r2SCAN+rVV10 gives zirconium monofluoride (ZrF) (R3̄m) a calculated bandgap energy of 0.00 eV.

r2SCAN predicts that Nb₃Sr₂CsO₁₀ (P4/mmm) has a calculated bandgap energy of 1.97 eV.

r2SCAN predicts that YFeC2 (Amm2) has a calculated bandgap energy of 0.00 eV.

HSE06 predicts that zinc orthotitanate (Zn₂TiO₄) (Imma) has a calculated bandgap energy of 3.16 eV. In the lab, Zn2TiO4 (cubic inverse spinel, Fd-3m) shows an optical gap of 3.44 eV (direct Tauc plot, phase assigned within multiphase powder, diffuse reflectance Tauc plot).

HSE06 gives ordered Li₂Hg₀.₂₅Cd₀.₇₅Cl₄ (P2/m) a calculated bandgap energy of 4.17 eV.

DD-r2SCANH with spin-orbit coupling predicts that CsTaO3 (Pbcm) has a calculated bandgap energy of 7.61 eV.

r2SCAN+D4 predicts that HfO₄Te (P2₁/c) has a calculated bandgap energy of 4.10 eV.

HSE06 predicts that CuYSe₂ (C2/m) has a calculated bandgap energy of 1.97 eV.

HSE06 gives ordered CsTe₀.₅Se₁.₅ (Pnma) a calculated bandgap energy of 2.36 eV.

HSE06 predicts that Bi₂MgBa₂ (Ibam) has a calculated bandgap energy of 1.06 eV.

DD-r2SCANH with spin-orbit coupling predicts that kyawthuite (bismuth antimonate) (C2/c) has a calculated bandgap energy of 4.83 eV.

HSE06 gives Ga15AlO16(OH)16 (P2) a calculated bandgap energy of 5.29 eV.

GW (G0W0 from r2SCAN) gives BeZnS₂ (Pmc2₁) (start: r²SCAN) a calculated bandgap energy of 4.97 eV.

r2SCAN+rVV10 gives SrBrCl (Pnma) a calculated bandgap energy of 5.16 eV.

r2SCAN predicts that Al₃Mo₁₂Si (Pmmm) has a calculated bandgap energy of 0.00 eV.

PBEsol gives PbRh₂Zr₂ (P4/mbm) a calculated bandgap energy of 0.00 eV.

HSE06 predicts that SnBaI₄ (C2/m) has a calculated bandgap energy of 2.85 eV.

r2SCAN gives LuBa₂LiSi₂ (P4̄m2) a calculated bandgap energy of 0.00 eV.

HSE06 predicts that NbScN₂Br₂ (P2/c) has a calculated bandgap energy of 2.47 eV.

HSE06 predicts that BaCdZnO3 (C2/m) has a calculated bandgap energy of 2.27 eV.

HSE06 gives BiYO₂Cl₂ (P4/nmm) a calculated bandgap energy of 3.89 eV.

r2SCAN predicts that Al₄Ir₂Ba (I4/mcm) (NSP calculation) has a calculated bandgap energy of 0.00 eV.

r2SCAN gives RhEuSr₃O₆ (R3̄c) a calculated bandgap energy of 0.39 eV.

HSE06 predicts that K6Zn2O5 (P42/mnm) has a calculated bandgap energy of 2.83 eV.

HSE06 predicts that vacancy-ordered double perovskite ZrRb₂I₆ has a calculated bandgap energy of 2.54 eV.

r2SCAN predicts that CaSO4 (I-42m) has a calculated bandgap energy of 6.65 eV.

r2SCAN gives Pd₂LaSi (Pnma) a calculated bandgap energy of 0.00 eV.

HSE06 gives ZrAu₂K₂Te₄ (P4₂/mcm) a calculated bandgap energy of 1.62 eV.

DD-r2SCANH gives cubic titanium pyrophosphate (Pa3̄) a calculated bandgap energy of 6.05 eV.

evGW0 gives AlMgLiO₃ (C2/m) a calculated bandgap energy of 9.69 eV.

r2SCAN predicts that PtBaP (P2₁/c) has a calculated bandgap energy of 0.00 eV. In experiments on PtBaP (P213), the band gap is 0 eV (a metal, no gap).

HSE06 gives TiInSeBr₅ (P2/m) a calculated bandgap energy of 2.26 eV.